Calculated properties

Calculations on an isolated sheet of BiSbTe3 (+1.5% biaxial strain in its plane) with LDA yield a mean distance to the nearest neighbour of 3.037 Å, a height between the outermost atoms of 7.285 Å, a shortest distance from Bi to its first shell of neighbours of 3.032 Å and a longest distance from Bi to its first shell of neighbours of 3.212 Å. Calculations on Na2O (Fm-3m) with LDA yield a bulk modulus of 58 GPa. Experimentally, it has a bulk modulus of 55.6 GPa (synchrotron powder X-ray diffraction in a diamond anvil cell). Calculations on monoclinic TiScLa2O6 (Pm, No. 6) with r2SCAN yield a largest spin moment on one atom of 0.499 μB. With r2SCAN, we obtain for Au2Cu2In3Sn (Pmm2) a longest distance from Cu to its first shell of neighbours of 3.063 Å. Calculations on monoclinic GaInSe3 (C2/m, No. 12) with PBEsol yield a density of 5.732 g/cm³, a mean distance to the nearest neighbour of 2.561 Å, a lattice constant a of 16.44 Å, a lattice constant b of 3.977 Å, a lattice constant c of 7.674 Å and a β of the conventional cell of 103.3 °. Calculations on trigonal ZnMgO2 (P3m1, No. 156) (-0.75% biaxial strain in the (0001) plane) with PBEsol yield a lowest optical phonon at the zone centre (negative if imaginary) of 128.4 cm⁻¹, a mean electronic relative permittivity of 3.787 and a long-wavelength refractive index (mean over directions) of 1.946. Calculations on trigonal Al2InScN4 (P3m1, No. 156) (-2.25% biaxial strain in the (11-20) plane, other dimensions held) with PBE yield a mean distance to the nearest neighbour of 1.930 Å, a shortest distance from In to its first shell of neighbours of 2.075 Å and a longest distance from In to its first shell of neighbours of 2.184 Å. Calculations on orthorhombic NbBiK2O6 (Pmm2, No. 25) with LDA (remark: doubtful: it includes the strain energy of another functional's geometry) yield an energy of formation of -2.16 eV per atom. Calculations on MoSn3S8 (R-3m) with RPBE (remark: doubtful: the run may have ended in a false, metastable or unconverged electronic or spin state) yield a density of states within about 0.4 eV of the Fermi level of 0.484 states/eV per atom and a largest spin moment on one atom of 0.000 μB. Calculations on AlSn (P-6m2) (-4.5% uniaxial strain along [0001]) with LDA yield a volume of 23.3 Å³ per atom. With PBE, we obtain for A15 Nb3Ga (Pm-3n) (+1.5% uniaxial strain along [001]) a density of states within about 0.2 eV of the Fermi level of 1.524 states/eV per atom, an energy relative to the unstrained cell of 1.621 meV/atom and a uniaxial stress, positive in tension of 2.320 GPa. Calculations on an isolated sheet of NiCl2 (on the lattice of ZnCl2) with PBEsol yield a mean distance to the nearest neighbour of 2.385 Å, a height between the outermost atoms of 2.494 Å and a mean distance from the Ni site to its 6 nearest neighbours of 2.385 Å. With PBEsol, we obtain for tetragonal SnPbSr2O6 (I4/m, No. 87) a mean electron mass of 0.27 electron masses. Calculations on W2SSe3 (P2/m) (-1% biaxial strain in the (001) plane) with PBE+D3(BJ) yield a longest distance from S to its first shell of neighbours of 2.406 Å and a strain normal to the (001) plane of 0.388 %. With PBE, we obtain for tetragonal FeMoLa2Si2 (P-4m2, No. 115) a net moment of 0.36 μB per atom. With PBEsol, we obtain for hexagonal Sn2Cu3Ag3 (P-6m2, No. 187) a volume of 16.1 Å³ per atom.